DFT results

Crystal	Symmetry	System	observed	Method	Calculated band gap [eV]
Al3 N4 Sc1	P3m1, no. 156	+1% (0001) biaxial strain, out-of-plane dimension fixed	-	HSE06	4.25
Mo1 Nb1 Se3 Te1	P3m1, no. 156	-	-	vdW-DF-cx	0.00
Ag3 P1 S4	Pmn2_1, no. 31	+1% (001) biaxial strain	unstrained Ag3 P1 S4 (Pmn21): band gap 2.43 eV (powder, diffuse reflectance)	HSE06	2.20
O6 Pd1 V2	P-1, no. 2	in the CuV2O6 lattice	-	PBEsol	0.94
HgZn3S3Te	R3m	-	-	rev-vdW-DF2	0.00
1T-HfS2	P-3m1	-	band gap 1.9 eV	GW (G0W0 from LDA)	2.04
Ni1 Ru2	I4/mmm, no. 139	in the Ru2Pt lattice	-	HSE03+SOC	0.00
Bi1 I1 Mg1 S2	C2/m, no. 12	-	-	HSE06	2.46
Ca2AuP	Fm-3m	-	-	revM11	4.09
BaSrCa2Sn2	Pmn21	-	-	PBEsol	0.24
Nb2PtSi2	Immm	-	-	SCAN	0.00
Br2 I2 Mn1 Pb1	C2/m, no. 12	in the PbCdBr2I2 lattice	-	r2SCAN+D3(BJ)	2.55
O3 Re1 Zn1	R-3, no. 148	-	-	AM05	0.72
Ag1 Mo4 Ta1 W2	P4/mmm, no. 123	-	-	HISS	0.00
Ag1 Ba1 Sc1 Se1 Te2	Cmcm, no. 63	-	-	HSE06	1.29
In1 N1 Zr2	R-3m, no. 166	-	-	HSE03	0.00